Simulation summary

When SrLa2Te4 (I-42d) is calculated with r2SCAN, the lattice thermal conductivity along a at 300 K by the Boltzmann equation in r2SCAN is 1.02 W/(m K), the lattice thermal conductivity along b at 300 K by the Boltzmann equation in r2SCAN is 1.02 W/(m K), the lattice thermal conductivity along c at 300 K by the Boltzmann equation in r2SCAN is 1.05 W/(m K), the free path beyond which half of the heat is carried at 300 K by the Boltzmann equation in r2SCAN is 8.0 nm, the mean lattice thermal conductivity with one isotope of each element at 300 K by the Boltzmann equation in r2SCAN is 1.04 W/(m K) and the share of the heat-carrying phonons' scattering that is by four-phonon collisions at 300 K by the Boltzmann equation in r2SCAN is 9.5 %.
When Hf(CN2)2 (Pbcn) is calculated with r2SCAN, the lattice thermal conductivity along a at 300 K by the Boltzmann equation in r2SCAN is 2.77 W/(m K), the lattice thermal conductivity along b at 300 K by the Boltzmann equation in r2SCAN is 1.41 W/(m K), the lattice thermal conductivity along c at 300 K by the Boltzmann equation in r2SCAN is 1.53 W/(m K), the free path beyond which half of the heat is carried at 300 K by the Boltzmann equation in r2SCAN is 13.6 nm, the mean lattice thermal conductivity with one isotope of each element at 300 K by the Boltzmann equation in r2SCAN is 1.91 W/(m K) and the share of the heat-carrying phonons' scattering that is by four-phonon collisions at 300 K by the Boltzmann equation in r2SCAN is 37.3 %.
When PbCu2CdTe3Se (Cm) is calculated with r²SCAN+rVV10 (remark: without scattering by electrons; metallic, and in good metals electrons carry most of the heat; the lattice part leaves out scattering by electrons, so may be too high), the lattice thermal conductivity along a at 300 K by the Boltzmann equation in r2SCAN is 3.84 W/(m K), the lattice thermal conductivity along b at 300 K by the Boltzmann equation in r2SCAN is 3.75 W/(m K), the lattice thermal conductivity along c at 300 K by the Boltzmann equation in r2SCAN is 3.14 W/(m K), the mean lattice thermal conductivity with one isotope of each element at 300 K by the Boltzmann equation in r2SCAN is 3.45 W/(m K) and the lattice thermal conductivity in its best direction at 300 K by the Boltzmann equation in r2SCAN is 3.85 W/(m K).
We ran r2SCAN on cubic BaSnO3 (Pm-3m) and found that its lattice thermal conductivity along a at 300 K by the Boltzmann equation in r2SCAN is 8.45 W/(m K), its lattice thermal conductivity along b at 300 K by the Boltzmann equation in r2SCAN is 8.45 W/(m K), its lattice thermal conductivity along c at 300 K by the Boltzmann equation in r2SCAN is 8.45 W/(m K), its free path beyond which half of the heat is carried at 300 K by the Boltzmann equation in r2SCAN is 15.8 nm, its mean lattice thermal conductivity with one isotope of each element at 300 K by the Boltzmann equation in r2SCAN is 8.55 W/(m K) and its share of the heat-carrying phonons' scattering that is by four-phonon collisions at 300 K by the Boltzmann equation in r2SCAN is 12.0 %. Experiment gives BaSnO3 (Pm-3m) a thermal conductivity of 13.2 W/(m K) (single crystal, 300 K, 3-omega) and a thermal conductivity of 9.7 W/(m K) (polycrystal, 95% dense, 295 K, from thermal diffusivity and heat capacity).
We ran r2SCAN on MgHgS2 (P-4m2) and found that its lattice thermal conductivity along a at 300 K by the Boltzmann equation in r2SCAN is 3.03 W/(m K), its lattice thermal conductivity along b at 300 K by the Boltzmann equation in r2SCAN is 3.03 W/(m K), its lattice thermal conductivity along c at 300 K by the Boltzmann equation in r2SCAN is 1.35 W/(m K), its free path beyond which half of the heat is carried at 300 K by the Boltzmann equation in r2SCAN is 9.8 nm, its mean lattice thermal conductivity with one isotope of each element at 300 K by the Boltzmann equation in r2SCAN is 2.51 W/(m K) and its share of the heat-carrying phonons' scattering that is by four-phonon collisions at 300 K by the Boltzmann equation in r2SCAN is 31.0 %.
We ran r2SCAN on HfVO4 (C2/m) (remark: without scattering by spins) and found that its lattice thermal conductivity along a at 300 K by the Boltzmann equation in r2SCAN is 6.52 W/(m K), its lattice thermal conductivity along b at 300 K by the Boltzmann equation in r2SCAN is 8.50 W/(m K), its lattice thermal conductivity along c at 300 K by the Boltzmann equation in r2SCAN is 5.12 W/(m K), its mean lattice thermal conductivity with one isotope of each element at 300 K by the Boltzmann equation in r2SCAN is 6.65 W/(m K) and its lattice thermal conductivity in its best direction at 300 K by the Boltzmann equation in r2SCAN is 8.50 W/(m K).
When Cu2CdSiSe2S2 (C2) is calculated with r2SCAN, the lattice thermal conductivity along a at 300 K by the Boltzmann equation in r2SCAN is 3.05 W/(m K), the lattice thermal conductivity along b at 300 K by the Boltzmann equation in r2SCAN is 3.39 W/(m K), the lattice thermal conductivity along c at 300 K by the Boltzmann equation in r2SCAN is 3.54 W/(m K), the free path beyond which half of the heat is carried at 300 K by the Boltzmann equation in r2SCAN is 122.7 nm, the mean lattice thermal conductivity with one isotope of each element at 300 K by the Boltzmann equation in r2SCAN is 3.32 W/(m K) and the share of the heat-carrying phonons' scattering that is by four-phonon collisions at 300 K by the Boltzmann equation in r2SCAN is 15.0 %.
When Al2GeTe (I-42d) is calculated with r2SCAN, the lattice thermal conductivity along a at 300 K by the Boltzmann equation in r2SCAN is 22.80 W/(m K), the lattice thermal conductivity along b at 300 K by the Boltzmann equation in r2SCAN is 22.80 W/(m K), the lattice thermal conductivity along c at 300 K by the Boltzmann equation in r2SCAN is 21.46 W/(m K), the free path beyond which half of the heat is carried at 300 K by the Boltzmann equation in r2SCAN is 362.3 nm, the mean lattice thermal conductivity with one isotope of each element at 300 K by the Boltzmann equation in r2SCAN is 23.59 W/(m K) and the share of the heat-carrying phonons' scattering that is by four-phonon collisions at 300 K by the Boltzmann equation in r2SCAN is 9.0 %.
We ran r2SCAN on Sm2(CN2)3 (C2/m) and found that its lattice thermal conductivity along a at 300 K by the Boltzmann equation in r2SCAN is 5.60 W/(m K), its lattice thermal conductivity along b at 300 K by the Boltzmann equation in r2SCAN is 6.97 W/(m K), its lattice thermal conductivity along c at 300 K by the Boltzmann equation in r2SCAN is 11.06 W/(m K), its free path beyond which half of the heat is carried at 300 K by the Boltzmann equation in r2SCAN is 37.9 nm, its mean lattice thermal conductivity with one isotope of each element at 300 K by the Boltzmann equation in r2SCAN is 8.09 W/(m K) and its share of the heat-carrying phonons' scattering that is by four-phonon collisions at 300 K by the Boltzmann equation in r2SCAN is 13.2 %.
We ran r²SCAN+rVV10 on Cu2CdSiSe4 (Pc) and found that its lattice thermal conductivity along a at 300 K by the Boltzmann equation in r2SCAN is 2.30 W/(m K), its lattice thermal conductivity along b at 300 K by the Boltzmann equation in r2SCAN is 2.35 W/(m K), its lattice thermal conductivity along c at 300 K by the Boltzmann equation in r2SCAN is 2.65 W/(m K), its free path beyond which half of the heat is carried at 300 K by the Boltzmann equation in r2SCAN is 101.6 nm, its mean lattice thermal conductivity with one isotope of each element at 300 K by the Boltzmann equation in r2SCAN is 2.45 W/(m K) and its share of the heat-carrying phonons' scattering that is by four-phonon collisions at 300 K by the Boltzmann equation in r2SCAN is 15.3 %.
We ran r2SCAN on Gd5Te7 (C2/m) (remark: without scattering by electrons or spins; metallic, and in good metals electrons carry most of the heat; the lattice part leaves out scattering by electrons, so may be too high) and found that its lattice thermal conductivity along a at 300 K by the Boltzmann equation in r2SCAN is 1.28 W/(m K), its lattice thermal conductivity along b at 300 K by the Boltzmann equation in r2SCAN is 1.75 W/(m K), its lattice thermal conductivity along c at 300 K by the Boltzmann equation in r2SCAN is 1.10 W/(m K), its mean lattice thermal conductivity with one isotope of each element at 300 K by the Boltzmann equation in r2SCAN is 1.36 W/(m K) and its lattice thermal conductivity in its best direction at 300 K by the Boltzmann equation in r2SCAN is 1.75 W/(m K).
We ran r2SCAN on AuAsO4 (C2/c) and found that its lattice thermal conductivity along a at 300 K by the Boltzmann equation in r2SCAN is 11.29 W/(m K), its lattice thermal conductivity along b at 300 K by the Boltzmann equation in r2SCAN is 3.92 W/(m K), its lattice thermal conductivity along c at 300 K by the Boltzmann equation in r2SCAN is 10.34 W/(m K), its free path beyond which half of the heat is carried at 300 K by the Boltzmann equation in r2SCAN is 40.3 nm, its mean lattice thermal conductivity with one isotope of each element at 300 K by the Boltzmann equation in r2SCAN is 8.42 W/(m K) and its share of the heat-carrying phonons' scattering that is by four-phonon collisions at 300 K by the Boltzmann equation in r2SCAN is 28.0 %.
When AgCuZnSiTe4 (I-4) is calculated with r2SCAN, the lattice thermal conductivity along a at 300 K by the Boltzmann equation in r2SCAN is 3.01 W/(m K), the lattice thermal conductivity along b at 300 K by the Boltzmann equation in r2SCAN is 3.01 W/(m K), the lattice thermal conductivity along c at 300 K by the Boltzmann equation in r2SCAN is 2.46 W/(m K), the free path beyond which half of the heat is carried at 300 K by the Boltzmann equation in r2SCAN is 79.9 nm, the mean lattice thermal conductivity with one isotope of each element at 300 K by the Boltzmann equation in r2SCAN is 2.87 W/(m K) and the share of the heat-carrying phonons' scattering that is by four-phonon collisions at 300 K by the Boltzmann equation in r2SCAN is 16.0 %.
When Ag2GaAlTe4 (I-4) is calculated with r2SCAN, the lattice thermal conductivity along a at 300 K by the Boltzmann equation in r2SCAN is 1.69 W/(m K), the lattice thermal conductivity along b at 300 K by the Boltzmann equation in r2SCAN is 1.69 W/(m K), the lattice thermal conductivity along c at 300 K by the Boltzmann equation in r2SCAN is 1.62 W/(m K), the free path beyond which half of the heat is carried at 300 K by the Boltzmann equation in r2SCAN is 74.2 nm, the mean lattice thermal conductivity with one isotope of each element at 300 K by the Boltzmann equation in r2SCAN is 1.67 W/(m K) and the share of the heat-carrying phonons' scattering that is by four-phonon collisions at 300 K by the Boltzmann equation in r2SCAN is 24.0 %.
We ran r2SCAN on Sc4Ge3O12 (P-1) and found that its lattice thermal conductivity along a at 300 K by the Boltzmann equation in r2SCAN is 4.29 W/(m K), its lattice thermal conductivity along b at 300 K by the Boltzmann equation in r2SCAN is 5.06 W/(m K), its lattice thermal conductivity along c at 300 K by the Boltzmann equation in r2SCAN is 4.27 W/(m K), its free path beyond which half of the heat is carried at 300 K by the Boltzmann equation in r2SCAN is 24.4 nm, its mean lattice thermal conductivity with one isotope of each element at 300 K by the Boltzmann equation in r2SCAN is 4.59 W/(m K) and its share of the heat-carrying phonons' scattering that is by four-phonon collisions at 300 K by the Boltzmann equation in r2SCAN is 6.6 %.
We ran r2SCAN on Ba3MoN3 (P63/m) (remark: without scattering by electrons; metallic, and in good metals electrons carry most of the heat; the lattice part leaves out scattering by electrons, so may be too high) and found that its lattice thermal conductivity along a at 300 K by the Boltzmann equation in r2SCAN is 1.76 W/(m K), its lattice thermal conductivity along b at 300 K by the Boltzmann equation in r2SCAN is 1.76 W/(m K), its lattice thermal conductivity along c at 300 K by the Boltzmann equation in r2SCAN is 3.55 W/(m K), its mean lattice thermal conductivity with one isotope of each element at 300 K by the Boltzmann equation in r2SCAN is 2.37 W/(m K) and its lattice thermal conductivity in its best direction at 300 K by the Boltzmann equation in r2SCAN is 3.55 W/(m K).
We ran r2SCAN on Y4Ga2O (P21/m) (remark: without scattering by electrons or spins; metallic, and in good metals electrons carry most of the heat; the lattice part leaves out scattering by electrons, so may be too high) and found that its lattice thermal conductivity along a at 300 K by the Boltzmann equation in r2SCAN is 2.54 W/(m K), its lattice thermal conductivity along b at 300 K by the Boltzmann equation in r2SCAN is 2.22 W/(m K), its lattice thermal conductivity along c at 300 K by the Boltzmann equation in r2SCAN is 3.42 W/(m K), its mean lattice thermal conductivity with one isotope of each element at 300 K by the Boltzmann equation in r2SCAN is 2.71 W/(m K) and its lattice thermal conductivity in its best direction at 300 K by the Boltzmann equation in r2SCAN is 3.42 W/(m K).
When MgAl2SnN4 (I-42m) is calculated with r2SCAN, the lattice thermal conductivity along a at 300 K by the Boltzmann equation in r2SCAN is 72.67 W/(m K), the lattice thermal conductivity along b at 300 K by the Boltzmann equation in r2SCAN is 72.67 W/(m K), the lattice thermal conductivity along c at 300 K by the Boltzmann equation in r2SCAN is 78.98 W/(m K), the free path beyond which half of the heat is carried at 300 K by the Boltzmann equation in r2SCAN is 372.1 nm, the mean lattice thermal conductivity with one isotope of each element at 300 K by the Boltzmann equation in r2SCAN is 82.55 W/(m K) and the share of the heat-carrying phonons' scattering that is by four-phonon collisions at 300 K by the Boltzmann equation in r2SCAN is 1.8 %.
We ran r2SCAN on Al2Sn2S5 (Pna21) and found that its lattice thermal conductivity along a at 300 K by the Boltzmann equation in r2SCAN is 1.33 W/(m K), its lattice thermal conductivity along b at 300 K by the Boltzmann equation in r2SCAN is 1.70 W/(m K), its lattice thermal conductivity along c at 300 K by the Boltzmann equation in r2SCAN is 1.40 W/(m K), its free path beyond which half of the heat is carried at 300 K by the Boltzmann equation in r2SCAN is 37.6 nm, its mean lattice thermal conductivity with one isotope of each element at 300 K by the Boltzmann equation in r2SCAN is 1.49 W/(m K) and its share of the heat-carrying phonons' scattering that is by four-phonon collisions at 300 K by the Boltzmann equation in r2SCAN is 10.1 %.
We ran r²SCAN+rVV10 on CaPb2O3 (Pnma) and found that its lattice thermal conductivity along a at 300 K by the Boltzmann equation in r2SCAN is 6.55 W/(m K), its lattice thermal conductivity along b at 300 K by the Boltzmann equation in r2SCAN is 1.41 W/(m K), its lattice thermal conductivity along c at 300 K by the Boltzmann equation in r2SCAN is 3.71 W/(m K), its free path beyond which half of the heat is carried at 300 K by the Boltzmann equation in r2SCAN is 57.4 nm, its mean lattice thermal conductivity with one isotope of each element at 300 K by the Boltzmann equation in r2SCAN is 3.91 W/(m K) and its share of the heat-carrying phonons' scattering that is by four-phonon collisions at 300 K by the Boltzmann equation in r2SCAN is 9.0 %.
We ran r2SCAN on crednerite CuMnO2 (remark: without scattering by spins) and found that its lattice thermal conductivity along a at 300 K by the Boltzmann equation in r2SCAN is 9.51 W/(m K), its lattice thermal conductivity along b at 300 K by the Boltzmann equation in r2SCAN is 26.37 W/(m K), its lattice thermal conductivity along c at 300 K by the Boltzmann equation in r2SCAN is 29.75 W/(m K), its mean lattice thermal conductivity with one isotope of each element at 300 K by the Boltzmann equation in r2SCAN is 22.38 W/(m K) and its lattice thermal conductivity in its best direction at 300 K by the Boltzmann equation in r2SCAN is 30.69 W/(m K).
When CuZn2AlTe4 (I-42m) is calculated with r2SCAN, the lattice thermal conductivity along a at 300 K by the Boltzmann equation in r2SCAN is 11.34 W/(m K), the lattice thermal conductivity along b at 300 K by the Boltzmann equation in r2SCAN is 11.34 W/(m K), the lattice thermal conductivity along c at 300 K by the Boltzmann equation in r2SCAN is 11.22 W/(m K), the free path beyond which half of the heat is carried at 300 K by the Boltzmann equation in r2SCAN is 204.9 nm, the mean lattice thermal conductivity with one isotope of each element at 300 K by the Boltzmann equation in r2SCAN is 11.59 W/(m K) and the share of the heat-carrying phonons' scattering that is by four-phonon collisions at 300 K by the Boltzmann equation in r2SCAN is 15.0 %.
We ran r2SCAN on brownmillerite-type Sr2In2O5 and found that its lattice thermal conductivity along a at 300 K by the Boltzmann equation in r2SCAN is 2.37 W/(m K), its lattice thermal conductivity along b at 300 K by the Boltzmann equation in r2SCAN is 2.50 W/(m K), its lattice thermal conductivity along c at 300 K by the Boltzmann equation in r2SCAN is 2.61 W/(m K), its free path beyond which half of the heat is carried at 300 K by the Boltzmann equation in r2SCAN is 29.3 nm, its mean lattice thermal conductivity with one isotope of each element at 300 K by the Boltzmann equation in r2SCAN is 2.50 W/(m K) and its share of the heat-carrying phonons' scattering that is by four-phonon collisions at 300 K by the Boltzmann equation in r2SCAN is 8.3 %.
We ran r2SCAN on ilmenite NaNbO3 and found that its lattice thermal conductivity along a at 300 K by the Boltzmann equation in r2SCAN is 6.08 W/(m K), its lattice thermal conductivity along b at 300 K by the Boltzmann equation in r2SCAN is 6.08 W/(m K), its lattice thermal conductivity along c at 300 K by the Boltzmann equation in r2SCAN is 2.89 W/(m K), its free path beyond which half of the heat is carried at 300 K by the Boltzmann equation in r2SCAN is 22.5 nm, its mean lattice thermal conductivity with one isotope of each element at 300 K by the Boltzmann equation in r2SCAN is 5.02 W/(m K) and its share of the heat-carrying phonons' scattering that is by four-phonon collisions in r2SCAN at 300 K is 7.6 %.